First-principles data

[BLYP] AlN in F-43m, (110) surface, 12.4 Å film: ionization potential (IP) = 5.28 eV [lab value: AlN (P63mc): ionisation energy 9.5 eV (air-exposed epitaxial film, unchanged after sputter and anneal, synchrotron ARUPS)]
[HSE06] beta-Lu2Si2O7 (1 1 0) surface, 5.3 Å thick film: ionization potential (IP) = 7.61 eV
[PBE+D3(BJ)] bridgmanite (MgSiO3) in Pnma, (001) surface, 9.5 Å film: ionization potential (IP) = 6.65 eV
[r2SCAN] MgO in Fm-3m, (110) surface, 4.5 Å film: ionization potential (IP) = 4.60 eV [lab value: MgO (Fm-3m): ionisation energy 6.7 eV (MIES)]
[HSE06@PBE] LiI in Fm-3m, (110) surface, 8.4 Å film: ionization potential (IP) = 6.45 eV [lab value: LiI (Fm-3m): ionisation energy 7.3 eV (photoemission threshold)]
[BLYP] ordered Sn0.25Si0.75 (1 0 0) surface in Pmn21, H-passivated thin film, t = 4.0 Å: ionization potential (IP) = 4.84 eV
[LDA] PbTiBr6 in R3, nanosheet, thickness of 4 layers (remark: doubtful): ionization potential (IP) = 6.90 eV
[PBE+D3(BJ)] HfSSe in R3m, nanosheet, thickness of 4 layers (remark: doubtful): ionization potential (IP) = 6.31 eV
[r2SCAN] NbAs (1 1 0) surface in I41md, 8.5 Å thick film: ionization potential (IP) = 4.05 eV
[SCAN] hexagonal diamond Si (0001) surface in P63/mmc, H-passivated thin film, t = 12.7 Å: ionization potential (IP) = 4.79 eV
[PBE+D3] BiSbI6 in R3, sheet, 1 layer: ionization potential (IP) = 6.20 eV
[PBEsol] ordered Sn0.25Ge0.75S, nanosheet (remark: doubtful): ionization potential (IP) = 4.79 eV
[HSEsol] rhombohedral Sb2Te3 in R-3m, nanosheet, thickness of 2 layers: ionization potential (IP) = 5.10 eV
[PBEsol] Sn2Pt2Se7S, sheet (remark: doubtful: the reference from which the result counts may be unsound): ionization potential (IP) = 5.38 eV
[r2SCAN] hexagonal CdSe (10-10) surface, 18.6 Å thick film: ionization potential (IP) = 5.94 eV [lab value: CdSe (P63mc): ionisation energy 6.62 eV (photoemission)]
[PBEsol] GaAlS3 (0 1 0) surface in Cc, 6.4 Å thick film: ionization potential (IP) = 6.02 eV
[HSE06@PBE] MgC2 (0 0 1) surface in I4/mmm, 11.2 Å thick film: ionization potential (IP) = 7.65 eV
[PBE] ordered InP0.8As0.2 (11-20) surface in R3m, 8.5 Å thick film: ionization potential (IP) = 5.17 eV
[HSE06@PBE] 4H-SnS2 in P63mc, sheet, 4 layers (remark: doubtful): ionization potential (IP) = 7.16 eV [lab value: SnS2 (P-3m1): ionisation energy 6.44 eV (single crystal, 300 K, slight surface contamination, possible band bending, XPS)]
[optB88-vdW] Ca2Ti2MnO8 (1 1 0) surface in C2/m, 5.2 Å thick film: ionization potential (IP) = 5.40 eV
[PBE] Al2CS (11-20) surface in R3m, 8.6 Å thick film: ionization potential (IP) = 4.61 eV
[PBE] ordered Ga0.6Al0.4As (11-20) surface in R3m, 8.1 Å thick film: ionization potential (IP) = 5.14 eV
[PBEsol] BAlN2, (11-20) thin film, about 9 Å thick, orientation given in the ordered crystal's axes, with indium in place of the outermost aluminum: ionization potential (IP) = 4.25 eV
[PBE] ordered Sn0.25Ge0.75 (1 0 0) surface in Pmn21, H-passivated thin film, t = 6.3 Å: ionization potential (IP) = 4.99 eV